Calculated properties

- CaMn₂Bi₂ [#11], at 300 K: r2SCAN lattice thermal conductivity (a) 1.1 W/(m K), lattice thermal conductivity (b) 1.3 W/(m K), lattice thermal conductivity (c) 1.0 W/(m K)
- ilmenite LiNbO₃, at 300 K: r2SCAN lattice thermal conductivity 2.9 W/(m K), isotopically pure lattice thermal conductivity 2.9 W/(m K), lattice thermal conductivity in 100 nm grains 2.6 W/(m K), lattice thermal diffusivity 1.0 mm²/s, isochoric heat capacity 2.82 MJ/(m³ K), heat capacity weighted anharmonic linewidth percent of frequency 7.5 [observed: LiNbO3 (R3c): thermal conductivity = 5.234 W/(m K) (295 K)]